{"compound": "Fe3CoPdPt", "space_group": "P2/m", "system": "2 + 2 superlattice", "method": "PET-OMat-S (machine-learned potential)", "volume per atom [Å³ per atom]": 13.1}
{"compound": "Ba3Sr3Sn2O2", "space_group": "R-3m", "system": "2 + 2 superlattice", "method": "BEEF-vdW", "volume per atom [Å³ per atom]": 30.8}
{"compound": "rhombohedral TiBaO3", "method": "rigid-ion Morse (force field)", "remark": "doubtful", "volume per atom [Å³ per atom]": 12.8, "observed": "volume 12.84 Å³/atom (diffraction)"}
{"compound": "wurtzite CdSe", "space_group": "P63mc", "method": "r²SCAN", "volume per atom [Å³ per atom]": 28.9, "observed": "volume 28.05 Å³/atom (diffraction)"}